Simulation summary

crystal; space group; case; theory; remark; result; measured
SiNbCN; No. 160; -; GGA-PBEsol; -; theoretical band gap 0.0 eV; -
θ-Al₂Cu; -; (001) in-plane biaxial strain of +3%, no out-of-plane cell relaxation; GGA-PBEsol; doubtful: the k-mesh, or the interpolation on it, may be too coarse; DOS within ~0.2 eV of EF 0.335 states/eV per atom; -
Sc2GaN3; P-6m2; P3m1 order with 33% unlike pairs; HSE03; -; theoretical minimum vertical band gap 1.760 eV; -
chalcopyrite MgSiN2; I-42d; -1.2% biaxial strain in the (001) plane; r2SCAN meta-GGA; -; "a 4.532 Å; lattice constant c 8.157 Å; mass density 3.187 g cm⁻³; mean nearest-neighbour (NN) spacing 1.830 Å; shortest Si nearest-neighbour distance 1.748 Å; longest center-to-vertex distance in the Si coordination polyhedron 1.748 Å"; unstrained MgSiN2 (Pna21): density 3140 kg/m³ (ceramic, 300 K)
tungsten mononitride; No. 186; wurtzite input cell; GGA-PBEsol; -; atomic volume 12 Å^3/atom; WN (P-6m2): volume 10.23 Å³/atom (diffraction)
NiCdCuAl; F-43m; -; GGA-PBE; -; E_form 0.0 eV/atom; -
Sr₆FeIr₂O₁₂; No. 12; -; PBE+U; -; atomic volume 14 Å^3/atom; -
Na₃PS₂Se₂; No. 9; P1 ordering; GGA-PBEsol; doubtful: the cells may differ in a second way, such as a distortion that only some of them made, so their differences needn't come from the stated change; energy relative to the Fmm2 ordering 1.999 meV per atom; -
galena (lead sulfide); No. 225; -; rev-vdW-DF2; -; atomic volume 26 Å^3/atom; volume 26.15 Å³/atom (diffraction)
Al₃As₂Sb; No. 119; in the unit cell of Ga₃As₂Sb; GGA-PBEsol; -; "elastic stiffness c33 98.58 GPa; elastic stiffness c44 45.00 GPa; VRH Poisson's ratio 0.284; longitudinal wave velocity of the polycrystalline aggregate 5.403 km s⁻¹; polycrystalline shear wave velocity 2.969 km s⁻¹; θD from elastic constants 338.9 K"; -
YGa4BN6; P3m1; -; GGA-PBEsol; -; average electron effective mass 0.22 m_e; -
Sr2RuNbO6; I4/m; -; PBEsol+D3(BJ)-ATM; -; theoretical band gap 0.0 eV; -